DFT results

| formula | space group | theory | remark | result | experiment |
|---|---|---|---|---|---|
| BiLaCaSrO₆ | Pc, #7 | G0W0 with the Bethe-Salpeter equation (from r2SCAN) | estimated for the indirect exciton, with the direct one at 3.88 eV | calculated optical gap by G0W0 and the Bethe-Salpeter equation 3.65 eV | - |
| α-LiAlO2 | R-3m | G0W0 with the Bethe-Salpeter equation (from r2SCAN) | estimated for the indirect exciton, with the direct one at 9.48 eV | calculated optical gap by G0W0 and the Bethe-Salpeter equation 9.37 eV | - |
| 6H-Ta₂Ba₄O₉ | P6₃/m, #176 | G0W0 with the Bethe-Salpeter equation (from r2SCAN) | - | calculated optical gap by G0W0 and the Bethe-Salpeter equation 5.11 eV; energy of the lowest direct exciton by G0W0 and the Bethe-Salpeter equation 5.15 eV; calculated binding energy of the exciton that the optical gap counts 0.98 eV | - |
| cerium neodymium oxide Ce₂Nd₂O₇ | Fd3̄m, #227 | G0W0 with the Bethe-Salpeter equation (from r2SCAN) | estimated for the indirect exciton, with the direct one at 3.54 eV; 4f levels left out | calculated optical gap by G0W0 and the Bethe-Salpeter equation 3.40 eV | - |
| Bi₂GeO₅ | Cmc2₁, #36 | G0W0 with the Bethe-Salpeter equation (from r2SCAN) | - | calculated optical gap by G0W0 and the Bethe-Salpeter equation 4.03 eV; energy of the lowest direct exciton by G0W0 and the Bethe-Salpeter equation 4.03 eV; calculated binding energy of the exciton that the optical gap counts 0.27 eV | Bi2GeO5 (orthorhombic, Cmc21): optical gap = 3.35 eV (powder, nanostructure, from absorption edge near 370 nm, nanosheet microflowers, UV-vis diffuse reflectance) |
| ZnAg₂SiTe₄ | I4̄, #82 | G0W0 with the Wannier-Mott model (from r2SCAN) | with the binding by the Wannier-Mott model | calculated optical gap by G0W0 and the Bethe-Salpeter equation 1.67 eV; energy of the lowest direct exciton by G0W0 and the Bethe-Salpeter equation 1.67 eV | - |
| AgInTe2 | I-42d | G0W0 with the Wannier-Mott model (from r2SCAN) | with the binding by the Wannier-Mott model | calculated optical gap by G0W0 and the Bethe-Salpeter equation 0.95 eV; energy of the lowest direct exciton by G0W0 and the Bethe-Salpeter equation 0.95 eV | band gap = 1.0 eV (approximate) |
| Sr2ScSbO6 | P21/c | G0W0 with the Bethe-Salpeter equation (from r2SCAN) | - | calculated optical gap by G0W0 and the Bethe-Salpeter equation 6.13 eV; energy of the lowest direct exciton by G0W0 and the Bethe-Salpeter equation 6.14 eV; calculated binding energy of the exciton that the optical gap counts 0.54 eV | - |
| double perovskite strontium aluminum niobate | - | G0W0 with the Bethe-Salpeter equation (from r2SCAN) | - | calculated optical gap by G0W0 and the Bethe-Salpeter equation 4.28 eV; energy of the lowest direct exciton by G0W0 and the Bethe-Salpeter equation 4.28 eV; calculated binding energy of the exciton that the optical gap counts 0.84 eV | - |
| magnesium mercury selenide Mg₂₆HgSe₂₇ | Fm3̄m, #225 | G0W0 with the Wannier-Mott model (from r2SCAN) | with the binding by the Wannier-Mott model | calculated optical gap by G0W0 and the Bethe-Salpeter equation 2.59 eV | - |
| Mg(CH₅N₃)₆(BH₄)₂ | R3̄, #148 | G0W0 with the Bethe-Salpeter equation (from r2SCAN) | estimated for the indirect exciton, with the direct one at 6.59 eV | calculated optical gap by G0W0 and the Bethe-Salpeter equation 6.46 eV | - |
| orthorhombic lanthanum scandium oxide | - | G0W0 with the Bethe-Salpeter equation (from r2SCAN) | - | calculated optical gap by G0W0 and the Bethe-Salpeter equation 6.53 eV; energy of the lowest direct exciton by G0W0 and the Bethe-Salpeter equation 6.53 eV; calculated binding energy of the exciton that the optical gap counts 0.45 eV | band gap = 6.0 eV (onset of optical conductivity) |
| barite-type barium selenate | - | G0W0 with the Bethe-Salpeter equation (from r2SCAN) | - | calculated optical gap by G0W0 and the Bethe-Salpeter equation 6.04 eV; energy of the lowest direct exciton by G0W0 and the Bethe-Salpeter equation 6.08 eV; calculated binding energy of the exciton that the optical gap counts 1.46 eV | - |
| rutile stannic oxide | P4₂/mnm, #136 | G0W0 with the Wannier-Mott model (from r2SCAN) | with the binding by the Wannier-Mott model | calculated optical gap by G0W0 and the Bethe-Salpeter equation 3.26 eV; energy of the lowest direct exciton by G0W0 and the Bethe-Salpeter equation 3.26 eV | band gap = 3.5 eV (n-type electrode) |
| post-perovskite PtCaO₃ | - | G0W0 with the Bethe-Salpeter equation (from r2SCAN) | estimated for the indirect exciton, with the direct one at 2.48 eV | calculated optical gap by G0W0 and the Bethe-Salpeter equation 2.33 eV | - |
| Te₂O₃F₂ | P1̄, #2 | G0W0 with the Bethe-Salpeter equation (from r2SCAN) | estimated for the indirect exciton, with the direct one at 4.86 eV | calculated optical gap by G0W0 and the Bethe-Salpeter equation 4.66 eV | - |
| Mg3ZnS4 | P-43m | G0W0 with the Bethe-Salpeter equation (from r2SCAN) | - | calculated optical gap by G0W0 and the Bethe-Salpeter equation 4.77 eV; energy of the lowest direct exciton by G0W0 and the Bethe-Salpeter equation 4.77 eV; calculated binding energy of the exciton that the optical gap counts 0.23 eV | - |
| NdSBr | P2₁/c, #14 | G0W0 with the Bethe-Salpeter equation (from r2SCAN) | 4f levels left out | calculated optical gap by G0W0 and the Bethe-Salpeter equation 3.78 eV; energy of the lowest direct exciton by G0W0 and the Bethe-Salpeter equation 3.83 eV; calculated binding energy of the exciton that the optical gap counts 0.46 eV | - |
| W₂Ag₃Na₃O₆F₆ | R3̄, #148 | G0W0 with the Bethe-Salpeter equation (from r2SCAN) | estimated for the indirect exciton, with the direct one at 3.37 eV | calculated optical gap by G0W0 and the Bethe-Salpeter equation 3.10 eV | - |
| magnesium orthovanadate | Cmce, #64 | G0W0 with the Bethe-Salpeter equation (from r2SCAN) | - | calculated optical gap by G0W0 and the Bethe-Salpeter equation 3.87 eV; energy of the lowest direct exciton by G0W0 and the Bethe-Salpeter equation 3.87 eV; calculated binding energy of the exciton that the optical gap counts 2.00 eV | optical gap = 3.85 eV (fundamental absorption boundary, optical absorption) |
| K2NiF4-type dibarium stannate | - | G0W0 with the Bethe-Salpeter equation (from r2SCAN) | estimated for the indirect exciton, with the direct one at 4.79 eV | calculated optical gap by G0W0 and the Bethe-Salpeter equation 4.42 eV | - |
| ScSbO₃ | Pmmn, #59 | G0W0 with the Bethe-Salpeter equation (from r2SCAN) | estimated for the indirect exciton, with the direct one at 3.62 eV | calculated optical gap by G0W0 and the Bethe-Salpeter equation 3.45 eV | - |
| Sr₂Si₅N₈ | Pmn2₁, #31 | G0W0 with the Bethe-Salpeter equation (from r2SCAN) | - | calculated optical gap by G0W0 and the Bethe-Salpeter equation 4.63 eV; energy of the lowest direct exciton by G0W0 and the Bethe-Salpeter equation 4.66 eV; calculated binding energy of the exciton that the optical gap counts 0.47 eV | optical gap = 4.4 eV (approximate, reflection spectrum) |
| magnesium zinc tin oxide MgZnSnO₄ | P4₁22, #91 | G0W0 with the Bethe-Salpeter equation (from r2SCAN) | estimated for the indirect exciton, with the direct one at 4.64 eV | calculated optical gap by G0W0 and the Bethe-Salpeter equation 4.47 eV | - |
| scandium indium sulfide Sc₃InS₆ | R3, #146 | G0W0 with the Bethe-Salpeter equation (from r2SCAN) | estimated for the indirect exciton, with the direct one at 2.93 eV | calculated optical gap by G0W0 and the Bethe-Salpeter equation 2.55 eV | - |
| bismuth zinc vanadium oxide BiZn₂VO₆ | P1̄, #2 | G0W0 with the Bethe-Salpeter equation (from r2SCAN) | - | calculated optical gap by G0W0 and the Bethe-Salpeter equation 3.98 eV; energy of the lowest direct exciton by G0W0 and the Bethe-Salpeter equation 4.00 eV; calculated binding energy of the exciton that the optical gap counts 0.68 eV | band gap = 2.4 eV (powder, diffuse reflectance) |
| ZnAl2O4 spinel | Fd-3m | G0W0 with the Bethe-Salpeter equation (from r2SCAN) | - | calculated optical gap by G0W0 and the Bethe-Salpeter equation 6.77 eV; energy of the lowest direct exciton by G0W0 and the Bethe-Salpeter equation 6.78 eV; calculated binding energy of the exciton that the optical gap counts 0.44 eV | - |
| cadmium zinc tin sulfide Cd₁₂Zn₃SnS₁₆ | I4̄3m, #217 | G0W0 with the Bethe-Salpeter equation (from r2SCAN) | - | calculated optical gap by G0W0 and the Bethe-Salpeter equation 1.53 eV; calculated binding energy of the exciton that the optical gap counts 0.21 eV | - |
| caesium iodate | R3m, #160 | G0W0 with the Bethe-Salpeter equation (from r2SCAN) | - | calculated optical gap by G0W0 and the Bethe-Salpeter equation 4.80 eV; energy of the lowest direct exciton by G0W0 and the Bethe-Salpeter equation 4.80 eV; calculated binding energy of the exciton that the optical gap counts 0.70 eV | band gap = 4.2 eV (powder) |
| calcium magnesium sulfide CaMgS₂ | R3̄m, #166 | G0W0 with the Bethe-Salpeter equation (from r2SCAN) | estimated for the indirect exciton, with the direct one at 5.27 eV | calculated optical gap by G0W0 and the Bethe-Salpeter equation 4.53 eV | - |
| DySCl | P2₁/c, #14 | G0W0 with the Bethe-Salpeter equation (from r2SCAN) | estimated for the indirect exciton, with the direct one at 4.03 eV; 4f levels left out | calculated optical gap by G0W0 and the Bethe-Salpeter equation 3.94 eV | - |
| Al₂SrAs₂O₇ | R32, #155 | G0W0 with the Bethe-Salpeter equation (from r2SCAN) | - | calculated optical gap by G0W0 and the Bethe-Salpeter equation 5.80 eV; energy of the lowest direct exciton by G0W0 and the Bethe-Salpeter equation 5.86 eV; calculated binding energy of the exciton that the optical gap counts 1.34 eV | - |